crystal, symmetry, method, cell volume per atom [A^3/atom], experiment
AgTi, C2/m, PBE, 17.3, AgTi (P4/mmm): volume = 17.17 Å³/atom (diffraction)
GeBi₂Te₄, R3̄m, rev-vdW-DF2, 32.5, volume = 29.61 Å³/atom (diffraction)